Calculated properties

r²SCAN+rVV10 gives monoclinic Mo2TiS5Se (space group Cm) an average volume per atom of 19 Å^3/atom.
PBEsol gives LaSn (space group P21/m) an average volume per atom of 31 Å^3/atom.
PBEsol+D3 predicts that tetragonal Ba2SeTe (space group P4/mmm) has an average volume per atom of 38 Å^3/atom.
SevenNet-l3i5 (machine-learned potential) gives Nowotny–Juza lithium zinc phosphide (-2% biaxial strain parallel to (111)) an average volume per atom of 15 Å^3/atom. As measured, unstrained LiZnP (F-43m) has a volume of 16.08 Å³/atom (diffraction).